Calculated properties

At the evGW0@r2SCAN level, MgCd5Te6 (P2) shows a calculated largest spacing between adjacent energy levels near the Fermi level of 1.790 eV and a calculated HOMO-LUMO gap of 1.790 eV.

According to r²SCAN, a neutral vacant oxygen site (next to 2 Na and 2 Zn) in KNaZn3O4 (Cm) (27-atom supercell) has an average outward movement of the atoms coordinating the defect site of 0.034 Å and a maximum host-atom displacement of 0.282 Å.

According to HSE, Ag4Cd2Sn2Te7Se (Cm) (far pair) has a calculated largest spacing between adjacent energy levels near the Fermi level of 0.578 eV, a calculated HOMO-LUMO gap of 0.578 eV and a binding energy Eb of the defect pair (negative for attraction) of -0.019 eV.

According to GGA-PBEsol, Ti6TaCo5 (Immm) has a minimum optical phonon frequency ω_min at the Γ point (imaginary modes negative) of 120.1 1/cm.

According to vdW-DF-cx, a freestanding sheet of PtS2 (platinum disulfide) (Pbca) (4L) has a calculated Eg of 1.23 eV. In the lab, PtS2 (1T layered, P-3m1) shows a band gap of 1.03 eV (few layers, film, 3.8 nm, 77 K, STS).

At the GGA-PBEsol level, a neutral N vacancy (site 2 of 6) in W2MoAl3N6 (P3m1) (48-atom cell) shows an average outward movement of the atoms coordinating the defect site of 0.096 Å and a maximum host-atom displacement of 0.497 Å.

According to DFT-LDA, the (100) surface of UIrSi3 (I4mm) (4.1-Å-thick slab) has a work function Φ of 4.65 eV.

At the GGA-PBEsol level, a neutral vacant strontium site in Sr2Rh3Pt (R-3m) (24-atom supercell, elemental reference states) shows a defect formation energy of 3.28 eV.